Simulation summary

At the PET-MAD-S 1.6 (machine-learned potential) level, In5Al2As5Sb2 in #160 shows a bulk modulus of 54 GPa.
At the r2SCAN-L level, TiRuCN in P-3m1 shows a mean atomic volume of 10.2 Å^3/atom.
According to Stillinger-Weber (force field), Cd3Zn3S2Te4 in P3m1 has a min. optical phonon freq. at Γ (imag. as negative) of 30.63 1/cm.
At the r2SCAN+rVV10 level, CrAlS3 in #36 shows an E_f of -1.22 eV per atom.
According to LDA, SrCaNI in P63mc has a directionally averaged hole effective mass (harmonic mean) of 5.293 m_0.
At the vdW-DF-cx level, TiRuRhAl in #99 shows an E_f of -0.91 eV per atom.
According to N12, BeZn3S4 in #215 (+0.8% uniaxial strain along [001]) has a calculated minimum direct energy gap of 3.104 eV.
At the PBEsol on HSE06 bands+SOC level, ordered Ge0.25Si0.75 in #160 (-1.6% biaxial strain in the (0001) plane) shows a directionally averaged electron mobility at 300 K of 678.1 cm²/(V s), a 300 K electron mobility averaged within the strain plane of 565.6 cm²/(V s) and an electron mobility perpendicular to the strained plane at 300 K of 903.3 cm²/(V s).
According to PBEsol, Cu2HgSnTe4 in #121 has a min. optical phonon freq. at Γ (imag. as negative) of 36.17 1/cm and a c-axis lattice thermal conductivity at 300 K of 2.516 W/m·K. Measurements on it find a thermal conductivity of 1.1 W/(m K) (295 K, less the electrons' part, lattice part).
According to PBEsol, NaLi3HfS4 in #215 has an E_f of -1.34 eV per atom.
According to r2SCAN, IrRhZnGa in #216 (+3% biaxial strain in the (110) plane) (remark: without LO-TO splitting) has a highest Γ-point phonon frequency of 222 1/cm.
At the PBEsol level, Cu2SnSb in #160 shows a calculated band gap of 0.00 eV.